ZrGeSi2O8 [#12], +2.4% biaxial strain in (001), no Poisson relaxation / PBEsol / directional harmonic mean hole mass ⟨1/m_h*⟩⁻¹: 1.540 m₀ / E_strain: 19.15 meV per atom / avg. in-plane stress (+ = tension): 13.07 GPa
rutile FeF2 [P42/mnm], +3.38% shear strain between [110] and [001] / HSE06 / net magnetic moment μ: 0.0 μB per atom; vs experiment: FeF2 (amorphous): saturation moment per atom = 1.3 μB (film, approximate; saturated at high field, below 21 K, magnetization)
antifluorite Li2S / PBE / directional harmonic mean hole mass ⟨1/m_h*⟩⁻¹: 0.732 m₀
hcp Cu [#194] / SCAN / volume per atom: 11 Å3/atom; vs experiment: Cu (Fm-3m): volume = 11.79 Å³/atom (293 K, diffraction)
RuRh [#166] / LDA / D(E) averaged from about 0.2 eV below to about 0.2 eV above E_F: 0.960 states/eV per atom / average electron speed at the Fermi level: 6.451 10⁵ m/s
GeSiC [#44], under biaxial strain of +2% in the (001) plane / PBEsol / unit-cell parameter a: 3.436 Å / lattice parameter b: 3.488 Å / length of lattice vector c: 14.49 Å / mass density: 4.312 g/cm^3 / mean nearest-neighbour (NN) spacing: 2.060 Å / shortest bond length from C to its first coordination sphere: 1.988 Å
GeZnO2 [R-3m] / SevenNet-l3i5 (machine-learned potential) / volume per atom: 12 Å3/atom
SVO4F [#62] / PBE+U / unit-cell parameter a: 7.519 Å / lattice parameter b: 6.384 Å / length of lattice vector c: 7.509 Å
BiSbTe3, freestanding sheet / PBE / directional harmonic mean hole mass ⟨1/m_h*⟩⁻¹: 0.475 m₀
MgSnZn2O4 [#12] / PBE+D3(BJ) / calculated E_g^dir: 1.617 eV
Sb8Te9 [#166] / r2SCAN+D3(BJ) (remark: doubtful: it includes the strain energy of another functional's geometry) / ΔH_f: -0.1 eV atom⁻¹
RbNaO8I2 [#166] / revPBE+D3(BJ) / volume per atom: 18 Å3/atom
GaAl5P2Sb4 [#8], +4.5% [010] uniaxial strain / HSE06@PBE / calculated energy gap: 0.8 eV
Ti2W5 [#69], -1% [100] uniaxial strain / r2SCAN / D(E) averaged from about 0.2 eV below to about 0.2 eV above E_F: 0.780 states/eV per atom
Fe [#225] / PET-OMat-S (machine-learned potential) / bulk modulus: 107 GPa; vs experiment: Fe (α, Im-3m): bulk modulus = 170 GPa
NiCuAl2 [#187] / PBE / calculated energy gap: 0.0 eV
SnGeO3 [#12], under biaxial strain of -1.5% in the (001) plane / PET-OMat-S+D3(BJ) (machine-learned potential) / volume per atom: 13 Å3/atom
ZrTi2TaSi8 [#25] / MACE-MPA-0 (machine-learned potential) / ΔH_f: -0.5 eV atom⁻¹
ZnGeCl6 [#148] / PBE / mass density: 3.206 g/cm^3 / mean nearest-neighbour (NN) spacing: 2.368 Å / unit-cell parameter a: 6.182 Å / length of lattice vector c: 16.46 Å / average Ge-site bond length (6 nearest neighbors): 2.348 Å
SrSnO3 [#74], +1.6% [100] uniaxial strain / rigid-ion Morse (force field) / volume per atom: 13 Å3/atom; vs experiment: unstrained SrSnO3 (Pnma): volume = 13.07 Å³/atom (diffraction)
R8 Si [R-3] / r2SCAN / relative energy (diamond lattice taken as zero): 195.3 meV per atom
Pt2BeSi [#225], at the lattice parameters of Pt2BeGa / optB88-vdW / D(E) averaged from about 0.2 eV below to about 0.2 eV above E_F: 0.460 states/eV per atom / average electron speed at the Fermi level: 6.983 10⁵ m/s
ScAl2InO6 [R3] / MACE-MPA-0 (machine-learned potential) / bulk modulus: 170 GPa
MgBi2SnO6 [Cm] / HSE06 / calculated energy gap: 4.1 eV
Hf3VCN3 [#38], shear strain of +4.5% between the [010] and [001] directions / PBE / mean nearest-neighbour (NN) spacing: 2.215 Å / shortest bond length from V to its first coordination sphere: 2.133 Å / maximum distance from V to its first-shell neighbors: 2.303 Å
In2SeS [#160] / LDA / volume per atom: 26 Å3/atom
Sc2Cl3Br3 [#146] / vdW-DF-cx / directional harmonic mean hole mass ⟨1/m_h*⟩⁻¹: 1.062 m₀
ScAl3O6 [#146] / MACE-MPA-0+D3(BJ) (machine-learned potential) (remark: without LO-TO splitting) / highest optical phonon frequency at Γ: 726 cm⁻¹
Nb2Pt2S4Te3Se, freestanding sheet / PBE (remark: doubtful) / electron work function: 4.5 eV
TiNbH4 [R-3m] / PET-OMat-S (machine-learned potential) / bulk modulus: 157 GPa
InGaSbAs [#8] / MACE-MPA-0+D3(BJ) (machine-learned potential) / ΔH_f: -0.1 eV atom⁻¹
W3MoS8 [Imm2] / PBE+D3(BJ) (remark: doubtful) / CBM effective mass: 0.55 m₀